Task: estimate the r2SCAN meta-GGA result for B1 HfC (spin polarization neglected).
Answer: D_calc 12.66 g/cm^3, E_coh 8.07 eV/atom and DOS(EF) 0.115 per eV per atom
When HfC (Fm-3m) is measured, the density is 12.6 g/cm³ (298 K). When HfC (NaCl type, Fm-3m) is measured, the cohesive energy is 8.505 eV per atom.

Task: estimate the r2SCAN meta-GGA result for Ca₂TiReO₆ (P2₁/m).
Answer: net magnetic moment μ 0.0 μB/atom

Q: What does r²SCAN+rVV10 give for BaIr₂As₂ (P3₂21)?
A: The modulus of rigidity (G) is 40 GPa and the E is 109 GPa.

Q: What does DFT (PBE) give for Cs3BO3 (Cmcm) (no spin)?
A: The calculated energy gap is 1.5 eV.

Task: estimate the G0W0 with the Wannier-Mott model (from r²SCAN) result for RhVO₄ (I4₁md) (remark: with the Wannier-Mott model standing in for that equation).
Answer: calculated optical bandgap at the G0W0/BSE level 0.66 eV

Task: estimate the DD-r²SCANH result for LiB3O5 (C2221).
Answer: calculated energy gap 8.8 eV
Measurements on LiB3O5 (Pna21) find a band gap of 7.75 eV (298 K, direct).

Q: What does r²SCAN+U give for KFeF₃ (I4/mcm)?
A: The largest altermagnetic band splitting is 0.05 eV, the average altermagnetic spin splitting is 0.013 eV and the E(lowest non-altermagnetic order) − E(lowest altermagnetic order) is 9.9 meV per magnetic atom.

Task: estimate the r²SCAN+U result for CrF₄ (I4₁md).
Answer: calculated energy gap 1.3 eV

Task: estimate the r²SCAN+rVV10 result for CsHgClF₂ (P4/mmm).
Answer: net magnetic moment μ 0.0 μB/atom

Task: estimate the r²SCAN+rVV10 result for NaNb₂O₄ (Pnnm).
Answer: heat of formation -2.6 eV/atom

Q: What does r2SCAN meta-GGA give for Zn₂NI (Pnma)?
A: The heat of formation is -0.3 eV/atom.

Q: What does r²SCAN+U give for CrO(OH) (Pna2₁) (remark: the magnetic order is undecided)?
A: The net magnetic moment μ is 0.8 μB/atom.

Q: What does r2SCAN meta-GGA give for NaOsO₃ (Pnna)?
A: The site magnetic moment (max.) is 1.00 Bohr magnetons, the saturation magnetic polarisation Js is 0.00 T and the energy change from FM to the most stable non-FM ordering is -192 meV per magnetic atom.
Experimentally, NaOsO3 (perovskite, Pnma) has an ordered moment of 1 μB (for Os).

Task: estimate the HSE06 hybrid DFT result for AgNiF₄ (P2₁/c).
Answer: site magnetic moment (max.) 1.74 Bohr magnetons, saturation magnetic polarisation Js 0.00 T and energy change from FM to the most stable non-FM ordering -8 meV per magnetic atom

Task: estimate the r²SCAN fit to orders, mean field result for CsFeO₂ (P2₁2₁2₁) (transition: Néel).
Answer: mean-field T_N from exchange constants fitted to magnetic orderings 1966 K

Q: What does rev-vdW-DF2 give for PdBr4 (Cmmm)?
A: The net magnetic moment μ is 0.0 μB/atom.